We ran r2SCAN meta-GGA on CsAg5Te3 (P42/mnm) and found that its a is 14.800 angstrom and its c is 4.604 angstrom. When it is measured, a = 14.67, c = 4.6 Å.

When Li2ZnGe (F-43m) is calculated with vdW-DF2, the a is 6.363 angstrom. Measurements on Li2ZnGe (F-43m) find a = 6.114 Å (diffraction).

When o-Fe7C3 (Pnma) is calculated with optB86b-vdW, the a is 4.485 angstrom, the lattice constant b is 6.806 angstrom and the c is 11.646 angstrom. In the lab, it shows a = 4.537, b = 6.892, c = 11.913 Å (diffraction, on the paper's own axes).

When HoPt2 (Fd-3m) is calculated with LAK, the a is 7.704 angstrom. In the lab, HoPt2 (Fd-3m) shows a = 7.591 Å (diffraction).